[HSE06] Hg2K2O6Te in C2/m: calculated energy band gap = 1.98 eV
[r²SCAN] NdO4Pd2 in I4_1/a: unscreened Drude plasma energy = 2.30 eV, smallest principal Drude plasma energy ħω_p = 0.53 eV, solar energy absorption of an opaque layer = 71 %, visible light transmission (VLT) through a 10 nm film = 80 %, width of the hyperbolic region = 0.36 eV, ⟨ε_2^inter⟩ (800–2500 nm) = 3.9
[r²SCAN+rVV10] HgI3K in Pna2_1: cell volume per atom = 40.6 Å³ per atom; vs lab value: volume = 46.80 Å³/atom (diffraction)
[r²SCAN+U] CrO4RbSn in Pm: formation enthalpy = -2.07 eV atom⁻¹
[r²SCAN] La6MgAg in I4/mmm: 5d-projected local density of states at the Fermi level per eV per lanthanum atom = 0.93, 4f-projected local density of states at the Fermi level per eV per lanthanum atom = 0.095, 4d-projected local density of states at the Fermi level per eV per silver atom = 0.080
[r²SCAN] Pt2TiV in P4/mmm: 3d-projected local density of states at the Fermi level per eV per titanium atom = 0.63, 3d-projected local density of states at the Fermi level per eV per vanadium atom = 0.82, 5d-projected local density of states at the Fermi level per eV per platinum atom = 0.18
[r²SCAN] Au3Mg8Sn2 in Cmmm: Im ε_inter at ħω = 3 eV = 16, Im ε_inter at ħω = 5 eV = 3.6
[r²SCAN] LaPdO3 in Pnma: L* value = 66, CIE 1976 a* coordinate = 2, CIE b* = 17, C* value in CIELAB color space = 17